Calculated properties

With PBE, we obtain for Ba1 P1 Se3 (#14) (uniaxial strain ∥ [001]: +0.8%) a volume of 30.2 Å³ per atom. Experimentally, unstrained Ba1 P1 Se3 (P21/c) has a volume of 28.68 Å³/atom (diffraction).
With PBEsol, we obtain for MgAg2GeTe4 (I-4) (-0.8% biaxial strain in the (001) plane) a strain normal to the (001) plane of 1.111 %.
Calculations on Hg1 Mg3 S2 Se2 (#156) (-2% equibiaxial strain in (11-20)) with r²SCAN yield a volume of 24.8 Å³ per atom.
Calculations on a sheet of InScSTe2 with LDA yield a lowest optical phonon at the zone centre (negative if imaginary) of 23.34 cm⁻¹.
Calculations on antimony trisulfide (Sb<sub>2</sub>S<sub>3</sub>) (#169) (pressurized to 2 GPa) with PBE0@PBE yield a calculated smallest direct gap of 2.355 eV. Measurements on Sb2S3 (Pnma) at ambient pressure find a smallest direct gap of 1.72 eV (single crystal, direct, optical absorption).
Calculations on C6 Si1 Ta5 (#157) with revTPSS yield a calculated band gap of 0.00 eV.
With PET-MAD-S 1.6 (machine-learned potential), we obtain for silver indium telluride (AgInTe<sub>2</sub>) (#115) (pressurized to 1.5 GPa) a lowest optical phonon at the zone centre (negative if imaginary) of 28.06 cm⁻¹.
Calculations on B2 TiZn with CHGNet 0.3.0 (machine-learned potential) (remark: without LO-TO splitting) yield a top optical phonon of 170 cm⁻¹.
With AM05, we obtain for C4 Nb3 Ta2 Ti3 (#156) a volume of 13.3 Å³ per atom.
Calculations on C4 N4 Nb7 Ta1 (#5) with LDA (remark: doubtful: it includes the strain energy of another functional's geometry) yield an energy of formation of -0.91 eV per atom.
With PBEsol, we obtain for BeSiCO (Amm2) a volume of 9.2 Å³ per atom.
Calculations on TiHfCSi (R3m) (at 6 GPa) with PBE yield a lattice constant a of 3.139 Å, a lattice constant c of 19.57 Å, a density of 7.945 g/cm³ and a mean distance to the nearest neighbour of 2.294 Å.
With PBEsol, we obtain for Y2Al5GaN8 (P4/mmm) a hole mass (harmonic mean over directions) of 0.431 m_e.
Calculations on α-silver(II) fluoride (uniaxial strain ∥ [100]: -1%) with LDA yield a volume of 13.0 Å³ per atom. In experiments on unstrained AgF2 (Pbca), the volume is 13.59 Å³/atom (diffraction).
Calculations on tin disulfide (SnS<sub>2</sub>) (#227) with r²SCAN+D3(BJ) yield a calculated band gap of 1.50 eV. When SnS2 (P-3m1) is measured, the band gap is 2.1 eV (n-type).
With PBE, we obtain for cesium lead chloride (CsPbCl<sub>3</sub>) (#221) (using the CsPbBr<sub>3</sub> cell parameters) (remark: without LO-TO splitting) a top optical phonon of 69 cm⁻¹.
Calculations on Ba1 O6 S1 Si1 (#216) with PBE yield an energy of formation of -1.21 eV per atom.
With PBE+U, we obtain for Ni1 O6 Si2 Sr1 (#15) a volume of 11.8 Å³ per atom.
With PBEsol, we obtain for Hf1 Si4 Ti2 Zr1 (#6) a volume of 15.8 Å³ per atom.
Calculations on S3 Se2 Zn5 (#160) with PBEsol yield a lattice constant a of 3.865 Å, a lattice constant c of 47.48 Å, a density of 4.713 g/cm³, a mean distance to the nearest neighbour of 2.350 Å, a shortest distance from S to its first shell of neighbours of 2.315 Å and a longest distance from S to its first shell of neighbours of 2.350 Å.
Calculations on In6AlSb7 (I-4m2) with PET-OMAD-S (machine-learned potential) yield a lowest optical phonon at the zone centre (negative if imaginary) of 29.48 cm⁻¹.
Calculations on a free-standing 2D crystal of indium monotelluride (InTe) (uniaxial strain ε<sub>yy</sub> = +1%, y in-plane and ⊥ shortest lattice vector) with PBE yield an energy relative to the unstrained cell of 0.505 meV/atom and a uniaxial stress, positive in tension of 0.401 N/m.
With PBEsol, we obtain for Ge2 N4 Si1 (#11) (sheared by +2.25% between the [001] and [010] axes) a mean distance to the nearest neighbour of 1.783 Å, a shortest distance from N to its first shell of neighbours of 1.735 Å and a longest distance from N to its first shell of neighbours of 1.866 Å.
With GFN1-xTB (tight binding), we obtain for Nb3 Re1 S4 Se4 (#156) a volume of 17.0 Å³ per atom.